DFT results

formula	space group	system	method	remark	result	measured
ordered W₀.₅Mo₀.₅Te₂	Cm	2D sheet, 1 layer thick	PBE0@PBE	-	ionization potential 5.28 eV	-
BiSbI₆	R3	2D sheet, layer count 3	r²SCAN+D3(BJ)	-	ionization potential 6.33 eV	-
2H-TaS₂	-	-	PBE+D3(BJ)	-	volume 18.4 Å³/atom	volume 19.18 Å³/atom (diffraction)
CoZn	P6/mmm	(101̄0) slab, slab thickness = 15.5 Å	PBE	-	mean distance to the nearest neighbour 2.453 Å; distance between the film's outermost nuclei 13.72 Å; shortest distance between two atoms 2.394 Å	-
ZrNi4As2	P42/mnm	-	LDA	-	density of states within about 0.4 eV of the Fermi level 0.718 states/eV per atom	-
ordered WS₀.₅Se₁.₅	P3m1	neutral vacant Se site (site 3 of 3), 24 atoms/cell	PBE+D3(BJ)	-	mean outward shift of the defect site's first shell of neighbours -0.080 Å; largest shift of a host atom 0.100 Å	-
Ta₂VNbO₁₀	Amm2	-	RPBE	doubtful	hole mass (harmonic mean over directions) 2.975 m_e	-
sphalerite ZnTe	-	(110) slab, slab thickness = 13.1 Å	PBE	-	surface energy 0.25 J/m2	surface energy 0.56 J/m² ((110) face, fracture energy, fracture experiments)
InGa₃Al₂N₆	Pm	neutral vacant Ga site (site 1 of 3), 24 atoms/cell	r²SCAN	-	mean outward shift of the defect site's first shell of neighbours 0.223 Å; largest shift of a host atom 0.246 Å	-
ZnSiN2	R-3m	(11-20) surface, 4.3 Å film	PBE	-	work function 4.50 eV	-
cubic perovskite KMgF₃	-	neutral vacant Mg site, 40 atoms/cell	r²SCAN	-	net spin moment of the cell 2 μB; largest spin moment on one atom 0.230 μB	-
beta-cristobalite SiO₂	I4̄2d	(110) slab, slab thickness = 5.3 Å	PBE+D3(BJ)	-	electron affinity 3.28 eV	SiO2 (phase not stated): electron affinity 0.9 eV